Calculated properties

rutile NbO2 (P42/mnm) by PBEsol -> V/N 12 Å^3/atom; vs measured: NbO2 (I41/a): volume 11.72 Å³/atom (diffraction)
h-boron nitride (P63/mmc) by optB88-vdW -> V/N 9 Å^3/atom; vs measured: volume 9.04 Å³/atom (diffraction)
CSi3 (P3m1) by LDA -> V/N 14 Å^3/atom
vanadium dioxide (I4/m) by PBE -> V/N 12 Å^3/atom; vs measured: VO2 (P21/c): volume 9.79 Å³/atom (diffraction)
AlB3As4 (Imm2) by GFN1-xTB (tight binding) (remark: doubtful: it relaxed to a cell whose proportions differ from the given one's by over 8%) -> V/N 17 Å^3/atom
Sn2Ti (I4/mcm) by PBEsol -> V/N 21 Å^3/atom
β-magnesium hydride (Pa-3) by PBEsol -> V/N 9 Å^3/atom; vs measured: MgH2 (P42/mnm): volume 10.27 Å³/atom (diffraction)
MoSc2N2O2 (P-6m2), at 2.5 GPa by PBE -> V/N 12 Å^3/atom
NaCl-type sodium bromide by revPBE+D3(BJ) -> V/N 26 Å^3/atom; vs measured: volume 26.64 Å³/atom (diffraction)
Al4P3As (Pmm2) by LDA -> V/N 21 Å^3/atom
CoRu (R-3m) by PBEsol -> V/N 12 Å^3/atom
PbGaV6 (Pm-3) by PBE -> V/N 15 Å^3/atom